We ran PW91 on YSc<sub>2</sub>InN<sub>4</sub> in Cccm (remark: doubtful: it includes the strain energy of another functional's geometry) and found that its E<sub>f</sub> is -1.55 eV per atom.
We ran rev-vdW-DF2 on Zr<sub>2</sub>Ge<sub>2</sub>PCl in P4mm (remark: doubtful) and found that its electronic DOS in a window of about ±0.2 eV centered on the Fermi energy is 0.198 states/eV per atom.
We ran DFT (r2SCAN) on In3As2Sb in I-4m2 and found that its atomic volume is 30.7 Å^3/atom.
Experimentally, unstrained MnAu (distorted CsCl type, P4/mmm) has an ordered moment of 3.5 μB (for Mn). When B2 MnAu in Pm-3m (+1.5% biaxial strain in the (111) plane) is calculated with DFT (PBE), the electronic DOS in a window of about ±0.4 eV centered on the Fermi energy is 0.586 states/eV per atom, the maximum local spin moment is 3.830 μB, the energy difference ΔE with respect to the unstrained lattice is 5.426 meV atom⁻¹ and the mean biaxial stress (tension positive) is 3.435 GPa.
When GaAlB2N4 in P3m1 (-3% biaxial strain in the (0001) plane) is calculated with DFT (PBEsol), the atomic volume is 7.9 Å^3/atom.
When Si3CSn2 in P3m1 is calculated with SCAN, the atomic volume is 20.9 Å^3/atom.
When CuPt-ordered InP<sub>0.5</sub>As<sub>0.5</sub> is calculated with DFT (LDA), the atomic volume is 26.5 Å^3/atom.
We ran PBE+D2 on ScNiO<sub>3</sub> in P4mm (at 1.5 GPa) and found that its electronic DOS in a window of about ±0.2 eV centered on the Fermi energy is 0.285 states/eV per atom.
We ran DFT (PBEsol) on Ni<sub>2</sub>NH in P-4m2 (at 16 GPa) and found that its volume strain ε<sub>V</sub> is -6.969 %.
We ran DFT (PBEsol) on ordered BaZr<sub>0.5</sub>Ti<sub>0.5</sub>O<sub>3</sub> in P4/mmm and found that its average electron effective mass is 0.59 m0.
When CuV2S4 in Fd-3m (at 6 GPa) is calculated with HSEsol, the total magnetic moment per atom is 0.43 μB/atom.
We ran DFT (PBEsol) on ordered CaMg<sub>1.75</sub>Zn<sub>0.25</sub> in Amm2 (+2% isotropic strain within the (001) plane) and found that its electronic DOS in a window of about ±0.4 eV centered on the Fermi energy is 0.674 states/eV per atom and its mean biaxial stress (tension positive) is 1.224 GPa.
We ran PET-OMat-S+D3(BJ) (machine-learned potential) on ordered HfS<sub>1.6</sub>Se<sub>0.4</sub> in P-3m1 and found that its Voigt–Reuss–Hill shear modulus is 28.34 GPa, its E<sub>VRH</sub> is 69.16 GPa, its elastic constant C<sub>11</sub> is 133.9 GPa, its elastic constant C<sub>12</sub> is 28.65 GPa, its elastic constant C<sub>13</sub> is 11.57 GPa and its elastic constant C<sub>33</sub> is 48.62 GPa.
We ran DFT (PBEsol) on ordered Hf<sub>0.25</sub>Ti<sub>0.75</sub>Si in Pmmm ([001]–[100] shear strain: +2.25%) and found that its electronic DOS in a window of about ±0.2 eV centered on the Fermi energy is 0.562 states/eV per atom, its energy difference ΔE with respect to the unstrained lattice is 3.607 meV atom⁻¹ and its stress in shear is 3.475 GPa.
When Ag<sub>3</sub>Hg<sub>3</sub>Sn<sub>2</sub> in Pmm2 is calculated with DFT (PBE), the atomic volume is 21.9 Å^3/atom.
We ran DFT (PBE) on LiCu<sub>2</sub> in I4/mmm and found that its electronic DOS in a window of about ±0.2 eV centered on the Fermi energy is 0.308 states/eV per atom.
We ran DFT (r2SCAN) on tetragonal Pb₂HfRuO₆ in P4/mmm, No. 123 and found that its D<sub>calc</sub> is 9.881 g/cm3, its nearest-neighbor distance averaged over all atoms is 2.163 Å, its cell length a is 4.054 Å, its unit-cell parameter c is 8.079 Å and its ⟨d⟩ from the Ru site to its 6 NNs is 2.005 Å.
When Ba3Fe2O5Te in P4/mmm is calculated with DFT (PBEsol), the E<sub>f</sub> is -1.93 eV per atom.
Experiment gives HfZn2 (Fd-3m) a volume of 16.34 Å³/atom (diffraction). We ran revPBE on C15 HfZn<sub>2</sub> in Fd-3m and found that its atomic volume is 16.9 Å^3/atom.
When ordered In<sub>0.6</sub>Ga<sub>0.2</sub>Al<sub>0.2</sub>Sb in P1 (ordered, space group Cm, 37% unlike pairs) is calculated with PET-OMat-S (machine-learned potential), the atomic volume is 33.8 Å^3/atom.
We ran DFT (PBE) on ordered PbHf<sub>0.5</sub>Ti<sub>0.5</sub>O<sub>3</sub> in P4mm (-1.5% isotropic strain within the (100) plane) and found that its lowest q = 0 optical phonon frequency ν<sub>opt</sub> (minus sign if imaginary) is 34.30 cm-1, its average high-frequency dielectric constant is 6.402 and its polarization-averaged long-wavelength refractive index is 2.530.
When InB<sub>2</sub>N<sub>2</sub>As in Cm is calculated with DFT (PBE), the atomic volume is 16.9 Å^3/atom.
When Rb2S (Fm-3m) at ambient pressure is measured, the volume is 37.31 Å³/atom (diffraction). When antifluorite Rb<sub>2</sub>S (at 3 GPa) is calculated with CHGNet 0.3.0 (machine-learned potential), the atomic volume is 34.7 Å^3/atom.
We ran rev-vdW-DF2 on LuMg<sub>3</sub> in Pm-3m and found that its atomic volume is 24.4 Å^3/atom.